When the (130) surface of SiAs2O5 in Cmc21 is calculated with r²SCAN, the surface energy is 0.04 J m⁻².
We ran r2SCAN+rVV10 on K2Sr3O4 in R-3m and found that its net spin moment is 0.00 μ_B/atom.
When Sn5B2O13 in P2 is calculated with r²SCAN, the shear modulus is 77 GPa and the modulus of elasticity in tension is 201 GPa.
When Cd4Nb2O9 in P-3c1 is calculated with r²SCAN, the mass per unit volume is 6.64 g/cc, the signed distance to the hull of all other phases (positive above) is -4 meV atom⁻¹ and the cohesive energy per atom is 4.92 eV per atom.
We ran HSE06 on Sc7AlO12 in R-3 and found that its calculated band-gap energy is 6.33 eV.
When TaV2C2As2 in P-3m1 is calculated with PBEsol, the mass per unit volume is 8.52 g/cc, the signed distance to the hull of all other phases (positive above) is 125 meV atom⁻¹ and the electronic DOS g(EF) is 0.56 per eV per atom.
When AgCuMgSiTe3Se in Pc (carriers: holes) is calculated with HSE06, the HSE06 hole effective mass along the lightest direction is 0.28 m₀, the largest principal hole effective mass (HSE06) is 1.07 m₀, the assured hole density-of-states effective mass (HSE06) is 0.48 m₀, the p-type Fermi surface complexity factor calculated with the HSE06 hybrid functional is 1.0, the assured hole complexity factor calculated with the HSE06 hybrid functional is 1.0 and the smallest HSE06-calculated vertical energy distance from the hole band to the next band near the VB edge is 0.08 eV.
We ran r²SCAN on CaAcAlHfO6 in Pc and found that its mass per unit volume is 7.73 g/cc, its signed distance to the hull of all other phases (positive above) is 44 meV atom⁻¹ and its cohesive energy per atom is 6.85 eV per atom.
When ZrMo3N6 in Pmn21 is calculated with r²SCAN, the average volume per atom is 10.8 Å^3/atom.
We ran r²SCAN on Pa2ZrN3 in P-3m1 and found that its mass per unit volume is 11.75 g/cc, its signed distance to the hull of all other phases (positive above) is 22 meV atom⁻¹, its cohesive energy per atom is 7.29 eV per atom and its electronic DOS g(EF) is 0.43 per eV per atom.
We ran r²SCAN on Zr2CuSb3 in P21/m (ISPIN = 1) and found that its average volume per atom is 22.6 Å^3/atom. In experiments on Zr2CuSb3 (P-4m2), the volume is 22.51 Å³/atom (diffraction).
We ran r2SCAN+rVV10 on BiZn2O3(OH)3 in P21/m and found that its mass per unit volume is 5.98 g/cc, its signed distance to the hull of all other phases (positive above) is 35 meV atom⁻¹ and its cohesive energy per atom is 3.72 eV per atom.
When Y4AlN3 in P63/mmc is calculated with r2SCAN+rVV10, the shear modulus is 84 GPa and the modulus of elasticity in tension is 206 GPa.
We ran r²SCAN on a neutral Ba vacancy defect in baryte (barium sulfate) (Ba-rich conditions) and found that its defect formation enthalpy ΔHf is 12.43 eV.
When a (11-1)-oriented Bi16O7SF32 surface in P1 is calculated with r2SCAN+rVV10, the surface energy is 0.47 J m⁻².
We ran r²SCAN on a (010)-oriented Cs3W2Si2N8 surface in Pmm2 and found that its surface energy is 1.04 J m⁻².